DFT results

Formula	Symmetry	Case	lab value	Functional	Remark	Result
LiCoPO4	R-3	-	LiCoPO4 (Pnma): ordered moment = 3.54 μB (for Co, at a low temperature, by neutron diffraction, on a single crystal)	PBE	-	maximum site-projected spin moment 2.693 μB
MoSSe	-	ultrathin sheet	-	HSE06@PBE	doubtful	valence band maximum below the vacuum level 6.19 eV
Al3B5P8	Pmm2	-	-	LDA	-	hole eff. mass (directional harmonic avg.) 0.459 m0
SbRhS4	-	sheet	-	rSCAN	-	valence band maximum below the vacuum level 5.95 eV